First-principles data

1. VIrGa (No. 107): PBEsol (remark: without LO-TO splitting) highest optical phonon frequency at Γ 308 cm^-1
2. AgCuIn (I4mm), -1.5% biaxial strain in the (100) plane: PBEsol (remark: without LO-TO splitting) highest optical phonon frequency at Γ 169 cm^-1
3. β-Ge3N4: r2SCAN (remark: without LO-TO splitting) highest optical phonon frequency at Γ 916 cm^-1 [observed: Ge3N4 (Fd-3m): highest zone-centre phonon 854 cm⁻¹ (polycrystal, Raman)]
4. GaAlB3N5 (No. 160), external pressure of 5 GPa: r2SCAN (remark: without LO-TO splitting) highest optical phonon frequency at Γ 1255 cm^-1